Benchmark for ScFe6Ge6 (P6/mmm)

### Lattice constant a
| source | value | notes |
|---|---|---|
| GGA-PBE | 5.044 Å | calculated |
| expt. | 5.051 Å | diffraction |
| expt. | 5.082 Å | powder X-ray diffraction |
| expt. | 5.043 Å | 2 K, powder neutron diffraction |

### Volume
| source | value | notes |
|---|---|---|
| r²SCAN | 13.84 Å³/atom | calculated |
| PET-OMat-S (machine-learned potential) | 13.79 Å³/atom | calculated |
| GGA-PBE | 13.7 Å³/atom | calculated |
| expt. | 13.66 Å³/atom | diffraction |

### Lattice constant c
| source | value | notes |
|---|---|---|
| GGA-PBE | 8.084 Å | calculated |
| expt. | 8.075 Å | powder X-ray diffraction |